formula; space group; case; method; result; observed
Ni₂MnTe₃; #194; -; r2SCAN meta-GGA; "maximum magnetic moment on an individual atom 4.22 Bohr magnetons; saturation magnetisation μ_0M_s 0.00 T; absolute spin polarisation at the Fermi level 0.00 %; E(lowest non-FM order) − E(FM) -44 meV per magnetic atom"; -
Mg₃PON₃; #31; -; r2SCAN+rVV10; "hole self-trapping energy 0.15 eV; self-trapped hole (STH) level above E_v 0.84 eV"; -
(100) BiSbS₃ surface; #62; -; r2SCAN+D4; ionization energy 5.60 eV; -
ZnAlSbTe; #160; -; HSE06 hybrid DFT; "calculated E_g^dir 2.05 eV; calculated band-gap energy (incl. SOC) 1.81 eV"; -
SrCr₂O₇; #137; -; r2SCAN meta-GGA; magnetic moment per atom 0.00 μB/atom; -
ScAgSn; #189; -; r2SCAN meta-GGA; "shear modulus of elasticity 42 GPa; Young's modulus (Y) 108 GPa"; -
stannite CuZn₂GaSe₄; #121; -; HSE06 hybrid DFT; lowest antisite pair formation energy 0.27 eV; -
Nb₁₅VN₂₀; #8; -; r2SCAN meta-GGA; "shear modulus of elasticity 170 GPa; Young's modulus (Y) 424 GPa"; -
(101̄4) TaNbC₂ surface; #166; -; r2SCAN meta-GGA; electron work function 3.62 eV; -
Bi₂Si₂O₇; #12; -; r2SCANh; magnetic moment per atom 0.00 μB/atom; -
Ti(SeO₃)₂; #14; -; r2SCAN meta-GGA; "volumetric mass density 3.94 g/cm3; decomposition energy ΔE_d (compound minus competing phases) -55 meV/atom; E_coh 4.61 eV atom⁻¹"; -
(101̄0) Nb₂GaC MAX phase surface; #194; -; BEEF-vdW, on RPBE's structures; E_ads(H) from BEEF-vdW -0.33 eV; -
Bi₂Ga₄O₉; #55; start: r²SCAN; GW (G0W0@r2SCAN); calculated bandgap energy 4.82 eV; band gap 2.75 eV (powder)
LiSmS₂; #166; -; r2SCAN meta-GGA; "volumetric mass density 4.28 g/cm3; decomposition energy ΔE_d (compound minus competing phases) -10 meV/atom"; -
Ti₈FeRh₃; #123; -; r2SCAN meta-GGA; ΔH_f -0.52 eV atom⁻¹; -
Zr₂V₂C₃; #12; -; DFT (PBEsol); bulk modulus B_0 209 GPa; -
skutterudite Ge₃Ir₂S₃; -; -; r2SCAN meta-GGA; bulk modulus B_0 134 GPa; -
Ti₂GaC MAX phase; #194; -; r2SCAN meta-GGA; bulk modulus B_0 151 GPa; -
Ge₂OsSi₂₁O₄₈; #1; -; HSE06 hybrid DFT; calculated bandgap energy 2.91 eV; -
beta-V2N; P-31m; dilute Cu solute; r2SCAN meta-GGA; "Cu solution energy E_sol 2.20 eV; heat of solution of copper at its solubility limit 2.20 eV; ΔV per Cu atom 0.6 Å3; solution enthalpy difference (at saturation minus from the element) 0.00 eV"; -
La₄WSi₅O₁₈; #1; -; r2SCAN meta-GGA; "volumetric mass density 4.82 g/cm3; E_coh 6.67 eV atom⁻¹"; -
TiFe6Ga6; Immm; -; r2SCAN meta-GGA; "shear modulus of elasticity 76 GPa; Young's modulus (Y) 190 GPa"; -
Ca₂WO₅; #14; -; HSE06 hybrid DFT; ΔH_f -2.74 eV atom⁻¹; -
NiCu3; Pm-3m; interstitial Co; r2SCAN meta-GGA; "V(host + one Co atom) − V(host) 22.3 Å3; change in the cell's net magnetic moment due to a single cobalt interstitial 2.91 Bohr magnetons"; -